| Formula | Symmetry | Case | experimental value | Method | V/N [Å³ per atom] |
|---|---|---|---|---|---|
| monoclinic BeHgZn2Te4 | C2, No. 5 | - | - | PET-OMat-S+D3(BJ) (machine-learned potential) | 28.0 |
| HfTaNb2N4 | P2/m | - | - | PBEsol | 10.7 |
| Ta<sub>3</sub>VB<sub>4</sub> | Pm, No. 6 | - | - | PBE | 10.9 |
| PbHgSTe | R3m, No. 160 | - | - | PBE | 36.2 |
| YNbCS | R3m | - | - | PBEsol | 15.3 |
| InAlAsSb | Pm, No. 6 | +1.5% uniaxial strain along [100] | - | PET-MAD-S 1.6 (machine-learned potential) | 28.9 |
| beta-Li<sub>2</sub>SO<sub>4</sub> | - | -3% uniaxial strain along [010] | unstrained Li2SO4 (P21/c): volume = 11.70 Å³/atom (diffraction) | SevenNet-l3i5 (machine-learned potential) | 12.2 |
| GaSe | P6<sub>3</sub>/mmc, No. 194 | +1% biaxial strain in the (11-20) plane | unstrained GaSe (P-6m2): volume = 24.14 Å³/atom (diffraction) | LDA | 20.0 |